Simulation summary

According to HSE06 hybrid DFT, PbPtO2 [Imma] has an E_f of -0.8 eV atom⁻¹.
At the r2SCAN meta-GGA level, Co2TiSb [No. 225] shows an E_f of -0.3 eV atom⁻¹.
At the r²SCAN+U level, CoAlCl5 [No. 15] shows an E_f of -1.4 eV atom⁻¹.
According to r²SCAN+rVV10, MnFeOF5 [P1] has an E_f of -2.5 eV atom⁻¹.
According to rev-vdW-DF2, MoO2(OH) [No. 36] has an E_f of -1.6 eV atom⁻¹.
According to r2SCAN meta-GGA, Mn2NiIr [No. 47] has an E_f of -0.4 eV atom⁻¹.
At the optB86b-vdW level, BaRhSi [No. 129] shows an E_f of -0.8 eV atom⁻¹.
According to HSE06 hybrid DFT, Tl3AsO3 [No. 173] has an E_f of -0.9 eV atom⁻¹.
At the r²SCAN+rVV10 level, RaBaTiTcO6 [No. 8] shows an E_f of -2.9 eV atom⁻¹.
According to r2SCAN meta-GGA, Mn2NiAs3 [R-3c] has an E_f of -0.3 eV atom⁻¹.
At the r2SCAN meta-GGA level, barium vanadium trisulfide [No. 22] shows an E_f of -1.5 eV atom⁻¹.
At the PBE0 level, CoIBr [I212121] shows an E_f of -0.8 eV atom⁻¹.
According to r2SCAN meta-GGA, Ca2Ag6Al11 [R-3m] has an E_f of -0.2 eV atom⁻¹.
According to r2SCAN meta-GGA, Na2AlBO4 [No. 82] has an E_f of -2.6 eV atom⁻¹.
According to DFT (PBE), antiperovskite La3InN [Pm-3m] has an E_f of -0.9 eV atom⁻¹.
According to r2SCAN meta-GGA, YFe3NiB [P6/mmm] has an E_f of -0.2 eV atom⁻¹.
According to r2SCAN meta-GGA, PmYO3 [No. 8] has an E_f of -3.8 eV atom⁻¹.
At the DFT (PBE) level, WNi2Os3 [No. 11] (without spin polarization) shows an E_f of 0.0 eV atom⁻¹.
According to r2SCAN meta-GGA, Li2CoS2 [No. 43] has an E_f of -1.0 eV atom⁻¹.
At the r2SCAN meta-GGA level, TlTaO3 [No. 160] shows an E_f of -2.5 eV atom⁻¹.
According to r2SCAN meta-GGA, hexagonal CoNiP [P-62m] has an E_f of -0.5 eV atom⁻¹.
According to r2SCAN meta-GGA, bismuth tungsten oxide [No. 42] has an E_f of -1.8 eV atom⁻¹. In experiments on Bi2WO6 (Pca21), the formation enthalpy is -1441 kJ/mol (oxide-melt solution calorimetry).
According to r²SCAN+rVV10, Ba5Ga4Se10 [No. 42] has an E_f of -1.6 eV atom⁻¹.
At the r²SCAN0 level, Rb2BaCl4 [No. 122] shows an E_f of -2.6 eV atom⁻¹.
At the r2SCAN meta-GGA level, CdSbO2F [No. 129] shows an E_f of -1.7 eV atom⁻¹.
At the r2SCAN meta-GGA level, Ba2Rh9Zn2In6 [No. 166] (without spin polarization) shows an E_f of -0.4 eV atom⁻¹.
According to r2SCAN meta-GGA, Au8Be [No. 164] (without spin polarization) has an E_f of 0.0 eV atom⁻¹.
According to r2SCAN meta-GGA, PtBeSi [No. 216] has an E_f of -0.5 eV atom⁻¹.
According to DFT (PBE), MgAg2Sn [No. 51] has an E_f of -0.1 eV atom⁻¹.
At the r2SCAN meta-GGA level, ScMnCoNi [No. 216] shows an E_f of -0.3 eV atom⁻¹.
At the r²SCAN+rVV10 level, BaZnBi2 [I4/mmm] shows an E_f of -0.6 eV atom⁻¹.
At the r²SCAN+rVV10 level, GaSeBr [No. 156] shows an E_f of -0.8 eV atom⁻¹.